Simulation summary

Calculations on MnBiFe2O6 (R3, no. 146) with PBEsol (remark: not the ground state) yield a formation enthalpy of -1.28 eV atom⁻¹.
With LDA, we obtain for Co2Fe (I4/mmm, no. 139) (remark: doubtful: it includes the strain energy of another functional's geometry) a formation enthalpy of 0.09 eV atom⁻¹.
With MS2, we obtain for Sb2Se2Te (R3m) (remark: doubtful: it includes the strain energy of another functional's geometry) a formation enthalpy of -0.19 eV atom⁻¹.
Calculations on TiAuCu2 (P4/mmm, no. 123) with PBE (remark: doubtful: it includes the strain energy of another functional's geometry) yield a formation enthalpy of -0.09 eV atom⁻¹.
Calculations on CrReS4 (P2/m) with PBEsol yield a formation enthalpy of -0.55 eV atom⁻¹.
With PBE+D3(BJ), we obtain for SnNbSe2Te2 (P3m1) a formation enthalpy of -0.32 eV atom⁻¹.
Experiment gives TiSi (Pnma) a formation enthalpy of -143 kJ/mol (mass spectrometry). With PET-OMat-S (machine-learned potential), we obtain for TiSi (Cmmm) a formation enthalpy of -0.54 eV atom⁻¹.
With LDA, we obtain for InScSe2 (I4/mcm, no. 140) a formation enthalpy of -0.97 eV atom⁻¹.